When a neutral vacancy on the F sublattice (V<sub>F</sub>) in LaH<sub>2</sub>F (space group No. 191) (vs. pure elements, 32 atoms/cell) is calculated with SevenNet-0 (machine-learned potential), the defect formation enthalpy ΔH<sub>f</sub> is 5.38 eV. We ran HSE06 on a sheet of CdCl2 (space group R-3m) (3 layers) and found that its calculated min. direct gap is 5.136 eV. Measurements on bulk CdCl2 (R-3m) find a band gap of 6.4 eV (single crystal, near-normal-incidence reflectance). When the (100) SrRu<sub>2</sub>As<sub>2</sub> surface (space group No. 139) (thickness t = 6.3 Å) is calculated with PBEsol, the work function Φ is 4.02 eV. We ran HSE06 on a neutral As vacancy (site 2 of 2) in Ga5P3As2 (space group Cm) (30-atom cell) (remark: doubtful: the step to a band edge, which was taken from another method's bands, may not hold here) and found that its calculated highest occupied to lowest unoccupied eigenvalue gap is 0.000 eV. When Sb<sub>2</sub>STe<sub>2</sub> (space group No. 12) is calculated with PBE+D3(BJ), the unit cell dimension a is 15.31 angstrom, the lattice parameter b is 4.108 angstrom, the lattice parameter c is 9.036 angstrom, the D<sub>calc</sub> is 6.231 g/cm3, the average nearest-neighbour interatomic distance is 2.750 angstrom and the conventional unit cell angle β is 95.44 degrees. We ran PBE+D3(BJ) on Bi replacing Se (Bi<sub>Se</sub>) (next to 1 Hf and 2 Ti) in HfTiS<sub>2</sub>Se<sub>2</sub> (space group No. 6) (site fraction 1/8) and found that its substitution energy E<sub>sub</sub> is 2.08 eV. We ran PBE on the (11-20) surface of MoP (space group P-6m2) (4.9 Å film) and found that its average nearest-neighbour interatomic distance is 2.409 angstrom, its film thickness (nucleus to nucleus) is 3.725 angstrom and its shortest interatomic distance is 2.351 angstrom. We ran r2SCAN on the (111) Cu surface (thickness t = 12.6 Å) (remark: doubtful: it includes the strain energy of another functional's geometry) and found that its surface energy γ is 1.51 J/m². In the lab, Cu (Fm-3m) shows a mean surface energy of 1.65 J/m² (solid-vapour).